At the DFT-PBEsol level, Cu2LaO2ScTe2 (P4mm, tetragonal) shows a mass density of 6.875 g cm⁻³, a mean nearest-neighbour distance of 2.405 Å, a unit-cell edge length a of 3.946 Å, a cell length c of 9.280 Å and a mean distance between the lanthanum site and the 4 closest atoms of 2.367 Å. According to DFT-r2SCAN, CGe2Pb2Sn3 (R3m, rhombohedral) has a N(E) within ~0.4 eV of EF of 0.233 states/eV per atom, a Voigt–Reuss–Hill shear modulus of 23.41 GPa, a VRH Young's modulus of 59.79 GPa, a C11 of 78.54 GPa, a C12 of 29.46 GPa and a C13 of 23.38 GPa. According to DFT-r2SCAN, YScV2O8 (I-4) (+1.5% biaxial strain in the (001) plane) has a lowest zone-centre optic mode frequency (negative when imaginary) of 157.7 cm-1, a ⟨ε∞⟩ of 5.057, an isotropically averaged refractive index n(λ → ∞) of 2.249 and a birefringence (ne − no) of -0.125. At the PET-MAD-S 1.6+D3(BJ) (machine-learned potential) level, Li7O6Ta (R3, rhombohedral) (-2.4% axial strain in the [0001] direction) shows an energy difference ΔE with respect to the unstrained lattice of 2.686 meV/atom and a uniaxial stress σ (positive in tension) of -3.937 GPa. According to DFT (LDA), Ag2Ga3Al3 (R32) has a volume per atom of 16.4 Å^3/atom. According to DFT-PBEsol, YScZn2 (P4/mmm) has a ρ0λ averaged over transport directions of 13.88 10⁻¹⁶ Ω m², a ρλ figure of merit for basal-plane transport of 11.50 10⁻¹⁶ Ω m², a ν_VRH of 0.272, an isotropic aggregate VP of 4.800 km/s, a transverse sound velocity vt of the polycrystalline aggregate of 2.684 km/s and a Debye temperature from elastic constants of 328.5 K. At the MACE-MPA-0 (machine-learned potential) level, Mg4IrAuIn2 (P-6m2) shows a C44 of 26.07 GPa, a ν_VRH of 0.351, an isotropic aggregate VP of 3.754 km/s, a transverse sound velocity vt of the polycrystalline aggregate of 1.797 km/s and a Debye temperature from elastic constants of 219.9 K. According to CAM-B3LYP, HgO6Pb2Zn3 (P3m1, trigonal) has a calculated minimum direct band gap of 3.901 eV. At the MACE-MPA-0 (machine-learned potential) level, CaFe2NSi2 (I4/mmm, tetragonal) shows a volume per atom of 13.3 Å^3/atom. At the DFT (LDA) level, CdPbSnTe3 (Imm2, orthorhombic) (remark: doubtful: it includes the strain energy of another functional's geometry) shows an enthalpy of formation of -0.28 eV per atom. According to DFT-r2SCAN, AgF2H (P63/mmc) (+1.5% shear strain between [1-100] and [0001]) has a lowest zone-centre optic mode frequency (negative when imaginary) of 17.35 cm-1, a ⟨ε∞⟩ of 2.299 and an isotropically averaged refractive index n(λ → ∞) of 1.516. At the evGW@r²SCAN level, BGa3P4 (R3m, rhombohedral) shows a calculated E_gap of 1.79 eV. At the DFT-r2SCAN level, MoSnW (I4/mmm, tetragonal) (-0.5% (001) biaxial strain) shows a volume per atom of 18.6 Å^3/atom. At the DFT-PBEsol level, LaYPtRh (Amm2) shows a lowest zone-centre optic mode frequency (negative when imaginary) of 75.25 cm-1, an electron-phonon coupling parameter of 0.303 and an average distance an electron travels between collisions at room temperature of 8.357 nm. At the PET-OMat-S (machine-learned potential) level, GePdSi (Pmn2_1, orthorhombic) (remark: without LO-TO splitting) shows an ω_max(Γ) of 348 cm-1. According to GAM, stannite-type Cu2GeHgS4 has an enthalpy of formation of -0.19 eV per atom. At the PBE0-1/3 level, CdMg3S4 (P-4m2, tetragonal) shows a volume per atom of 23.2 Å^3/atom. According to DFT-r2SCAN, I6InNa2Y (R3, rhombohedral) (lattice parameters set to Na2InBiI6 values) (remark: without LO-TO splitting) has an ω_max(Γ) of 160 cm-1. At the LDA+SOC level, Ga2Se3TeTl2 (R3m, rhombohedral) shows an enthalpy of formation of -0.26 eV per atom. At the HISS+SOC level, D022 Al3Ta (I4/mmm, tetragonal) (+2% (001) biaxial strain) shows a calculated E_gap of 0.00 eV. Experimentally, unstrained Al3Ta (I4/mmm) has a band gap of 0 eV (metallic, no gap). According to DFT-HSE06, Nb4B2SnSb (P-6m2) (on the lattice of Nb4B2SnAs) has a N(E) within ~0.2 eV of EF of 0.230 states/eV per atom. According to DD-RSH-CAM, MgO2Zn (P4/nmm, tetragonal) (-1% (001) biaxial strain) has a calculated minimum direct band gap of 6.125 eV. When MgO2Zn (alloy, P63mc) is measured, the band gap is 4.5 eV (film). At the DFT (LDA) level, Cu2Sb-type AlGeMn (P4/nmm, tetragonal) shows a N(E) within ~0.2 eV of EF of 0.606 states/eV per atom, a spin polarisation in the vicinity of the Fermi level of -29.11 % and a maximum site-projected spin moment of 2.037 μB. Experiment gives it an ordered moment of 1.4 μB (powder, for Mn, neutron diffraction). At the PET-OMat-S (machine-learned potential) level, Ge5SiSn2 (P3m1, trigonal) (-3% axial strain in the [0001] direction) shows a volume per atom of 26.0 Å^3/atom.